Calculations on CdRbP [P63/mmc] with HSE06 yield a computed electronic band gap of 0.85 eV.
With r2SCAN, we obtain for Ni4Sr3BaSi4 [I4mm] (ε_biax = +2.25% in the (100) plane) a computed electronic band gap of 0.00 eV.
Calculations on Al2GaN3 [I4/mmm] (ε_biax = +0.8% in the (001) plane) with Hartree-Fock yield a computed electronic band gap of 12.00 eV. When Al2GaN3 (alloy, P63mc) is measured, the band gap is 4.87 eV (film, optical transmittance and reflectance).
Calculations on LuAlTa2O8 [Cmmm] with PBEsol0 yield a computed electronic band gap of 4.82 eV.